How well do first-principles methods describe C4H16B5NO11 (P1)?

Volume. Calculations give 9.17 Å³/atom with HSE06+D3, 9.04 Å³/atom with r2SCAN+rVV10 and 9.285 Å³/atom with SevenNet-0+D3(BJ) (machine-learned potential). In the lab it is 9.50 Å³/atom (120 K, diffraction).